According to rigid-ion Morse (force field), orthorhombic O2Si [Pna21] (remark: doubtful) has a V/N of 15.1 Å^3/atom. In the lab, O2Si (P3221) shows a volume of 12.55 Å³/atom (diffraction).
According to r2SCAN, tetragonal C2CoNi [P4/mmm] has a magnetic moment per atom of 0.29 Bohr magnetons per atom.